Computed values

rev-vdW-DF2 run on AgAl3 in Pm-3m, on the lattice of CuAl3 finished: average DOS within approximately ±0.2 eV of the Fermi level = 0.324 states/eV per atom
PET-MAD-S 1.6 (machine-learned potential) run on InScAl2N4 in R-3m (remark: without LO-TO splitting) finished: highest phonon wavenumber at q = 0 (without LO–TO splitting) = 750 cm^-1
r²SCAN run on AgLa in Pm-3m finished: K0 = 55 GPa; vs measured: bulk modulus = 48.9 GPa (270 K, from measured elastic constants)
r²SCAN run on Ge3Si in P-4m2, -3% biaxial strain in the (001) plane finished: out-of-plane strain normal to (001) = 2.061 %
optB88-vdW run on Nb3ZrN4 in P-6m2 finished: average DOS within approximately ±0.2 eV of the Fermi level = 0.230 states/eV per atom
PBE run on MgO, -0.8% uniaxial strain along [001] finished: effective mass of electrons = 0.35 m₀
r²SCAN run on Be in P63/mmc finished: K0 = 125 GPa; vs measured: bulk modulus = 114.4 GPa (hcp, 298 K, self-consistent average of single-crystal elastic constants)
PET-OMAD-S (machine-learned potential) run on O3-NaCoO2, at 10 GPa finished: volume = 8.7 Å³ per atom
PBEsol on HSE06 bands+SOC run on InN finished: 300 K electron mobility averaged over x, y and z = 4926 cm² V⁻¹ s⁻¹, basal-plane electron mobility at 300 K = 5154 cm² V⁻¹ s⁻¹, electron mobility (∥ c, 300 K) = 4472 cm² V⁻¹ s⁻¹, p-type carrier mobility at 300 K (orientational average) = 51.60 cm² V⁻¹ s⁻¹, basal-plane hole mobility at 300 K = 56.64 cm² V⁻¹ s⁻¹, μh,c (300 K) = 41.53 cm² V⁻¹ s⁻¹; vs measured: electron mobility = 3200 cm²/(V s) (wurtzite), electron mobility = 3200 cm²/(V s) (wurtzite, 298 K, low doping), hole mobility = 30 cm²/(V s) (wurtzite, 300 K)
PBEsol run on cubic SrF2 in Fm-3m (remark: without LO-TO splitting) finished: highest phonon wavenumber at q = 0 (without LO–TO splitting) = 284 cm^-1; vs measured: highest zone-centre phonon = 383 cm⁻¹ (fluorite, 300 K)
PBEsol run on B2 RuGa in Pm-3m, -1% biaxial strain in the (110) plane finished: lowest optical phonon frequency at Γ (imaginary shown as negative) = 218.1 cm^-1, electron-phonon coupling constant λ = 0.549, average distance an electron travels between collisions at 300 K = 5.782 nm
PBE run on InAlN2 in R3m finished: effective mass of electrons = 0.12 m₀
PBEsol run on rhombohedral NaN3 finished: volume = 14.6 Å³ per atom
PBEsol run on BeTiSi in P63/mmc finished: elastic constant C33 = 184.2 GPa, elastic constant C44 = 129.2 GPa, isotropic Poisson ratio (VRH) = 0.195, polycrystalline longitudinal sound velocity = 8.717 km s⁻¹, polycrystalline transverse sound velocity = 5.367 km s⁻¹, elastic-constant Debye temperature TD = 762.0 K
PBE0@PBE run on alpha-GeTe, +3% biaxial strain in the (11-20) plane, other dimensions held finished: calculated energy gap = 1.08 eV; vs measured: unstrained GeTe (R3m): optical gap = 0.8 eV (crystalline, approximate absorption edge, probably Burstein-shifted above the true gap)
LDA run on α-MgH2 finished: Hill shear modulus = 33.91 GPa, Hill-averaged Young's modulus = 84.30 GPa, elastic constant C11 = 71.89 GPa, elastic constant C12 = 44.58 GPa, elastic constant C13 = 32.89 GPa